Calculated properties

Within HSE06+D3(BJ)-ATM, niobium(IV) chloride (space group C2/m) is found to have a calculated band gap of 2.04 eV.

An atomically thin sheet of PtNiSe2 (space group R3m) (1-layer slab) was studied in PBE+D3(BJ), where its calculated band gap equals 0.00 eV.

When Ga2AlN3 (alloy, P63mc) is measured, the band gap is 4.09 eV (film, photoluminescence peak). Within HSE06@PBE, Ga2AlN3 (space group P3m1) is found to have a calculated band gap of 3.65 eV.

In the lab, WS2 (R3m) shows a band gap of 2.38 eV (nanostructure, 1 layer, 295 K, scanning tunnelling spectroscopy). An atomically thin sheet of 3R-tungsten(IV) sulfide (5L) was studied in PBE, where its calculated band gap equals 0.94 eV.

As measured, MgO (Fm-3m) has a band gap of 7.6 eV. Within HSE06@PBE, magnesium monoxide is found to have a calculated band gap of 6.24 eV.

Measurements on C (graphene) find a band gap of 0.5 eV (monolayer, film, epitaxial layer periodically bonded to SiC substrate, grown at 1360 C; not free-standing graphene, angle-resolved photoemission). Within HSE06, an atomically thin sheet of rhombohedral graphite (carbon) (space group R-3m) (4L) is found to have a calculated band gap of 0.00 eV.

Within PBE0@PBE, a (110)-oriented film of PbSnTe2 (~10 Å thick ({100} of the parent cubic lattice), outermost Sn replaced by Ge) is found to have a calculated band gap of 1.34 eV.

Ge5STe4 (space group Cm) was studied in LDA, where its calculated band gap equals 0.54 eV.

Experimentally, bulk InN (P63mc) has a band gap of 0.7 eV (300 K, direct). The (11-20) facet of indium mononitride (5.3 Å thick layer) was studied in HSE06, where its calculated band gap equals 1.30 eV.

Experimentally, AlP (F-43m) has a band gap of 2.45 eV (300 K, indirect absorption edge). Within PBEsol, zinc-blende aluminum monophosphide is found to have a calculated band gap of 1.45 eV.

CdGeO3 (space group R-3c) was studied in rev-vdW-DF2, where its calculated band gap equals 1.18 eV.

In the lab, HfSe2 (P-3m1) shows a band gap of 1.13 eV (CdI2 type, indirect, optical absorption). 1T-hafnium(IV) selenide (space group P-3m1) was studied in HSE06, where its calculated band gap equals 0.93 eV.

The (11-20) facet of Zn2SSe (space group P3m1) (3.8 Å thick layer) was studied in HSE06@PBE, where its calculated band gap equals 3.95 eV.

The (0 0 1) facet of TiGe2O6 (space group C2) (5.8 Å thick layer) was studied in PBEsol+U, where its calculated band gap equals 2.50 eV.

Measurements on Ag3Sn (Pmmn) find a band gap of 0 eV (a metal, no gap). ε-Ag3Sn (space group Pmmn) was studied in RPBE, where its calculated band gap equals 0.00 eV.

In experiments on bulk AlN (P63mc), the band gap is 6.0 eV (direct). The (10-10) surface of wurtzite AlN (space group P63mc) (8.1 Å film) was studied in PBE, where its calculated band gap equals 2.52 eV.

Within HSE06, the (1 1 0) facet of LuNiP (space group F-43m) (10.2 Å thick layer) (remark: doubtful: the run may have ended in a false, metastable or unconverged electronic or spin state) is found to have a calculated band gap of 0.00 eV.

A (10-10) film of SiO2 (about 7 Å thick) was studied in r²SCAN+D3(BJ), where its calculated band gap equals 2.75 eV.

Within PBEsol0, Bi2TaNbO8 (space group Pm) is found to have a calculated band gap of 3.82 eV.

TiTaSiGe (space group Cm) was studied in optB86b-vdW, where its calculated band gap equals 0.00 eV.

Within HSEsol, the (1 0 0) facet of Mg2CdHg2S5 (space group I-4m2) (4.1 Å thick layer) (remark: doubtful: the cells may differ in a second way, such as a distortion that only some of them made, so their differences needn't come from the stated change) is found to have a calculated band gap of 2.79 eV.

As measured, bulk ScS (Fm-3m) has a band gap of 0 eV (a metal, no gap). Within r2SCAN, the (0 0 1) facet of rock-salt scandium monosulphide (space group Fm-3m) (10.3 Å thick layer) is found to have a calculated band gap of 0.00 eV.

γ-CuTi-type ZrAg was studied in PBEsol, where its calculated band gap equals 0.00 eV.

Within PBEsol, the (0 1 0) facet of Fe2Co2PtNi (space group Amm2) (7.3 Å thick layer) is found to have a calculated band gap of 0.00 eV.

Within r2SCAN, the (100) surface of CaN2 (space group I4/mmm) (7.1 Å film) is found to have a calculated band gap of 0.00 eV.

Al6Ga2P7N (space group Cm) was studied in PBE, where its calculated band gap equals 0.60 eV.

Within r²SCAN+SOC, TiZrN2 (space group P4/mmm) is found to have a calculated band gap of 0.00 eV.

The (1 0 0) facet of Ca2Au2Pb (space group P4/mbm) (11.9 Å thick layer) was studied in WC, where its calculated band gap equals 0.00 eV.

The (1 0 0) facet of aluminum orthotantalate (space group C2/m) (11.6 Å thick layer) was studied in HSE06@PBE, where its calculated band gap equals 5.90 eV.

The (0 1 0) facet of Ga2Al3P2As3 (space group Cm) (7.9 Å thick layer) was studied in SCAN, where its calculated band gap equals 1.42 eV.

A (001)-oriented film of lead monoselenide (approximately 9 Å thick, with Ge on the outermost Pb sites) was studied in WC, where its calculated band gap equals 0.61 eV.

Within HSE06@PBE, the (1 0 0) facet of Cd2ZnTe3 (space group Imm2) (4.5 Å thick layer) is found to have a calculated band gap of 2.81 eV.